GW (G0W0 from PBE) run on KMgBi in P4/nmm finished: theoretical direct gap E_g,dir = 0.853 eV [experimental value: band gap = 0.02 eV (single crystal, 5.2 K, scanning tunnelling spectroscopy)]
hybrid DFT (HSE06) run on ScGaN2 in P3m1, +3% biaxial strain in the (11-20) plane finished: theoretical direct gap E_g,dir = 2.910 eV
LAK run on Lu3AlO6 in Pm finished: theoretical direct gap E_g,dir = 2.757 eV
DFT (PBEsol) run on ZnMgSe2 in P3m1 finished: theoretical direct gap E_g,dir = 1.580 eV
PBE0 run on orthorhombic GeS in Pnma, biaxially strained by +3% in the (100) plane, cell otherwise fixed finished: theoretical direct gap E_g,dir = 2.941 eV [experimental value: unstrained GeS (Pnma): smallest direct gap = 1.59 eV (single crystal, 295 K, photoreflectance)]
HSE06@PBE run on Mo2SeTe3 in P-6m2 finished: theoretical direct gap E_g,dir = 1.107 eV
SCAN run on La2YLuO6 in P3m1 finished: theoretical direct gap E_g,dir = 4.633 eV
HSE06@PBE run on BiI3 in P-3, under biaxial strain of +3.6% in the (0001) plane finished: theoretical direct gap E_g,dir = 3.023 eV [experimental value: unstrained BiI3 (R-3): smallest direct gap = 1.96 eV (single crystal, spectroscopic ellipsometry)]
DFT (LDA) run on PbSe in Cmcm finished: theoretical direct gap E_g,dir = 0.689 eV [experimental value: PbSe (rocksalt, Fm-3m): smallest direct gap = 0.29 eV (300 K)]
HSE06+D3(BJ) run on GaBiSe2Te in Cm finished: theoretical direct gap E_g,dir = 1.215 eV
HSE06@PBE run on Ga2SrSe4 in Cccm, under biaxial strain of -1.2% in the (010) plane finished: theoretical direct gap E_g,dir = 2.801 eV
HSE06@PBE run on Zn2CdMgO4 in Pm finished: theoretical direct gap E_g,dir = 2.311 eV
GLLB-SC run on tetragonal TiSrO3, under biaxial strain of -3% in the (001) plane finished: theoretical direct gap E_g,dir = 4.188 eV [experimental value: unstrained TiSrO3 (perovskite, I4/mcm): band gap = 3.26 eV (single crystal, 3 K, optical absorption)]
HSE06@PBE run on AlInAsSb in Pmm2 finished: theoretical direct gap E_g,dir = 0.739 eV
mBJ run on AlScGaInO6 in R3, ε = +1% along [0001], all other strain components zero finished: theoretical direct gap E_g,dir = 4.964 eV
HSE03 run on ZnBaOSe in Pm, under biaxial strain of -3% in the (001) plane finished: theoretical direct gap E_g,dir = 1.498 eV